DFT results

With r²SCAN, we obtain for TaNi2AlGe2 (I4mm, tetragonal) a density of 9.627 g/cm^3, an average nearest-neighbor distance of 2.547 Å, a lattice constant a of 4.058 Å, a c-axis length of 19.72 Å, a mean nearest-neighbour (NN) distance of aluminum for a coordination number of 4 of 2.487 Å and a mean nearest-neighbour (NN) distance of germanium for a coordination number of 4 of 2.510 Å.
With HISS, we obtain for chromium substituting for iron in FePd5Au2 (I4/mmm, tetragonal) (1 in every 4 substituted) (remark: doubtful: the cells may be in different spin or electronic states, so their differences needn't come from the stated change) a total spin magnetic moment of the cell of 0.756 μB.
Calculations on TaW2Al (Immm, orthorhombic) with r²SCAN yield a density of states within about 0.4 eV of the Fermi energy of 0.895 states/eV per atom, a Hill-averaged Poisson ratio of 0.409, a speed of sound (longitudinal, polycrystalline) of 4.348 km/s, a vt (polycrystal) of 1.706 km/s and an elastic Debye temperature θD of 228.2 K.
With HSE06, we obtain for a neutral Zn vacancy (next to 4 Te) in HgZn4STe4 (Cm) (30-atom cell) a calculated largest gap near EF of 1.342 eV and a calculated electronic gap between occupied and empty levels of 0.000 eV.
Calculations on a neutral chlorine vacancy in KNiIrCl6 (P312, trigonal) (27-site supercell) with HSE06 (remark: doubtful) yield a calculated largest gap near EF of 1.780 eV, a calculated electronic gap between occupied and empty levels of 1.780 eV, a total spin magnetic moment of the cell of 5 μB and a highest spin magnetic moment among all atomic sites of 1.648 μB.
With mTASK, we obtain for the (110) surface of Au4GeBi2 (P21/m) (9.0 Å film) a density of states within about 0.2 eV of the Fermi energy of 0.261 states/eV per atom.
Calculations on a neutral Hf-on-Ti antisite in HfWTi2O8 (Cmmm) (24-atom cell, from the pure elements) with PBEsol yield a formation energy E_f of -0.73 eV.
Calculations on Zr5TiN (Cm, monoclinic) with PET-OMat-S (machine-learned potential) yield a bulk elastic modulus of 102 GPa.
With BLYP, we obtain for Ru substituting for Al (site 1 of 4) in kyanite (Al2SiO5) (P-1) (1 in 8) a total spin magnetic moment of the cell of 1 μB and a highest spin magnetic moment among all atomic sites of 0.783 μB.
With r²SCAN, we obtain for SrCaRu2Pb4O12 (P-1, triclinic) a formation enthalpy of -1.61 eV/atom.
With PBEsol, we obtain for β-NaFeO2-type ZnGeN2 a lattice constant a of 5.446 Å, a length of lattice vector b of 6.409 Å and a c-axis length of 5.187 Å. Experiment gives it a = 5.454, b = 6.441, c = 5.194 Å (diffraction, on the paper's own axes).
Calculations on the (100) surface of BaAgInP2 (C2/m) (12.9 Å film) with r²SCAN+D4 yield a surface formation energy of 0.46 J/m2.
Calculations on niobium substituting for vanadium in Zn3V2O8 (Cmce, orthorhombic) (1 in every 4 substituted) with HSE06 yield a substitution energy E_sub of -0.69 eV.
Calculations on Pd5Au2Zn2 (C2/m, monoclinic) with r²SCAN yield a mean atomic volume of 15.1 Å^3/atom.
Calculations on AlTaO4 (P2/c, monoclinic) with r²SCAN yield a shear modulus (VRH average) of 113.3 GPa, a Hill-averaged Young's modulus of 292.6 GPa, a Hill-averaged Poisson ratio of 0.291, a speed of sound (longitudinal, polycrystalline) of 7.167 km/s, a vt (polycrystal) of 3.892 km/s and an elastic Debye temperature θD of 598.9 K.
Calculations on cubic elpasolite Cs2KInCl6(110) surface (film 15.4 angstroms in thickness) with HSEsol+SOC yield a calculated Eg of 4.75 eV.
Calculations on neutral antisite gold on the aluminum sublattice in YAu8Al4 (P-1, triclinic) (26-site supercell, all Δμ = 0 relative to the elemental phases) with HSE06 (remark: doubtful: it includes the strain energy of another functional's geometry) yield a formation energy E_f of 0.84 eV.
With r²SCAN, we obtain for hafnium substituting for calcium in ordered Sr0.75Ca0.25Zn (P4/mmm, tetragonal) (1 in every 4 substituted) a density of states within about 0.4 eV of the Fermi energy of 0.656 states/eV per atom.
With PET-OMAD-S (machine-learned potential), we obtain for the (100) surface of La3Zn2Ga (Cmmm) (5.2 Å film) a surface formation energy of 0.76 J/m2.
Calculations on CoGe(001) surface (Pnma, orthorhombic) (film 9.1 angstroms in thickness) with LDA yield an electron work function of 4.47 eV.
With GFN1-xTB (tight binding), we obtain for Si3Ge2C (Cmc21) a mean atomic volume of 18.1 Å^3/atom.
With r²SCAN+rVV10, we obtain for a neutral cobalt vacancy in CoPt2Ni (Pmm2, orthorhombic) (32-site supercell, all Δμ = 0 relative to the elemental phases) (remark: doubtful: it includes the strain energy of another functional's geometry) a formation energy E_f of 1.60 eV.
With BEEF-vdW, we obtain for lithium substituting for indium in InBi (P4/nmm, tetragonal) (1 in every 16 substituted) a density of states within about 0.4 eV of the Fermi energy of 0.389 states/eV per atom.
Calculations on the (010) surface of PbSnS3 (Pnma) (7.8 Å film) with optPBE-vdW yield a conduction band minimum below the vacuum level of 4.04 eV.